{"formula": "InGaAl2N4", "sg": "P-6m2, hexagonal", "case": "at 4 GPa", "xc": "HSE06@PBE", "computed E_gap [eV]": 2.63}
{"formula": "Cu3VSeS3", "sg": "R3m, rhombohedral", "case": "+1.5% biaxial strain in the (0001) plane", "xc": "PBE0", "computed E_gap [eV]": 2.78}
{"formula": "W2CrS6O3", "sg": "Cmmm", "xc": "PBE", "computed E_gap [eV]": 0.00}
{"formula": "ZrS2 (zirconium(IV) sulfide)", "case": "two-dimensional crystal, on the lattice of TiS2", "xc": "PBE", "remark": "doubtful: the gap is so narrow that the bands may be crossed or inverted", "computed E_gap [eV]": 0.11}
{"formula": "In3P2As", "sg": "Cc, monoclinic", "case": "+0.5% uniaxial strain along [001]", "xc": "PBEsol", "computed E_gap [eV]": 0.21}
{"formula": "MoTaS2Se2", "sg": "P-6m2, hexagonal", "case": "+4.5% shear strain between [11-20] and [1-100]", "xc": "optB88-vdW", "computed E_gap [eV]": 0.00}
{"formula": "hexagonal cadmium selenide", "case": "+3% uniaxial strain along [0001]", "xc": "HSE06@PBE", "computed E_gap [eV]": 1.32, "measured": "unstrained CdSe (P63mc): band gap = 1.7 eV (300 K)"}
{"formula": "BaSrHfZrO6", "sg": "F-43m", "xc": "LAK", "computed E_gap [eV]": 4.11}
{"formula": "W2MoNbS8", "sg": "P3m1", "case": "at 4 GPa", "xc": "r²SCAN+rVV10", "computed E_gap [eV]": 0.00}
{"formula": "ZrSi2O6", "sg": "C222", "case": "+2% uniaxial strain along [100], other dimensions held", "xc": "optB88-vdW", "computed E_gap [eV]": 4.91}
{"formula": "LuGaGe", "sg": "P-6m2, hexagonal", "xc": "r2SCAN", "computed E_gap [eV]": 0.00}
{"formula": "Li3Bi (lithium bismuthide)", "sg": "Fm-3m, cubic", "case": "at 2 GPa", "xc": "HSE06+D3(BJ)", "computed E_gap [eV]": 0.86, "measured": "Li3Bi (Fm-3m) at ambient pressure: band gap = 0.7 eV (thermal gap)"}
{"formula": "W2TaReS8", "sg": "P-6m2, hexagonal", "case": "-1% uniaxial strain along [11-20]", "xc": "r²SCAN+D3(BJ)", "computed E_gap [eV]": 0.00}
{"formula": "MnWCoNi", "sg": "Fmmm, orthorhombic", "xc": "r2SCAN", "computed E_gap [eV]": 0.00}
{"formula": "Ti2P3I3", "sg": "Pm, monoclinic", "case": "on the lattice of Hf2P3I3", "xc": "PBE+D3(BJ)", "computed E_gap [eV]": 0.00}
{"formula": "W2MoO9", "sg": "P-3m1", "case": "+3% biaxial strain in the (0001) plane", "xc": "PBE", "computed E_gap [eV]": 0.26}
{"formula": "MoW4Ge3Si7", "sg": "Cm", "xc": "r²SCAN+SOC", "computed E_gap [eV]": 0.00}
{"formula": "Sc2AlGaO6", "sg": "R3", "xc": "PBE", "computed E_gap [eV]": 4.08}
{"formula": "TaWN2", "sg": "P-6m2", "xc": "r2SCAN", "computed E_gap [eV]": 0.00}
{"formula": "Li2TiO3 (lithium metatitanate)", "sg": "C2/c, monoclinic", "xc": "PBE", "computed E_gap [eV]": 2.54}
{"formula": "CoZn2O3", "sg": "Cmc21, orthorhombic", "case": "spins ferromagnetic", "xc": "PBEsol", "computed E_gap [eV]": 0.00}
{"formula": "NaBa3N", "sg": "P63/mmc", "xc": "LDA", "computed E_gap [eV]": 0.00, "measured": "band gap = 0 eV (metallic, no gap)"}
{"formula": "MgZn3S4", "sg": "P3m1, trigonal", "case": "on the lattice of CdZn3S4", "xc": "HSE06@PBE", "computed E_gap [eV]": 3.41, "measured": "Zn0.75Mg0.25S (alloy, P63mc): band gap = 3.95 eV (film, 300 K, optical transmission)"}
{"formula": "KAg3O2", "sg": "P-3m1, trigonal", "xc": "HSE06@PBE", "computed E_gap [eV]": 2.34}
{"formula": "Sn2S3Se", "sg": "P3m1", "xc": "LDA", "computed E_gap [eV]": 0.00}
{"formula": "InGaAlN3", "sg": "P3m1, trigonal", "case": "-0.75% biaxial strain in the (0001) plane", "xc": "HSE06@PBE", "computed E_gap [eV]": 1.80}
{"formula": "TaNb2Ru9", "sg": "Cmmm, orthorhombic", "xc": "PBEsol", "computed E_gap [eV]": 0.00}
{"formula": "In4GaAs2Sb3", "sg": "R3m, rhombohedral", "case": "+3% biaxial strain in the (001) plane", "xc": "PBE", "computed E_gap [eV]": 0.00}
{"formula": "InAl3O6", "sg": "Cm, monoclinic", "case": "+1% biaxial strain in the (001) plane, other dimensions held", "xc": "PW91", "computed E_gap [eV]": 3.00}
{"formula": "InVCGe", "sg": "R3m", "xc": "PBEsol", "computed E_gap [eV]": 0.31}
{"formula": "33R-silicon carbide", "case": "+0.8% uniaxial strain along [0001]", "xc": "HSE06", "computed E_gap [eV]": 2.85, "measured": "unstrained SiC (33R, R3m): band gap = 3.0 eV (4.2 K)"}
{"formula": "Y2OTe2", "sg": "P-6m2, hexagonal", "case": "-1% uniaxial strain along [0001]", "xc": "r2SCAN", "computed E_gap [eV]": 0.93}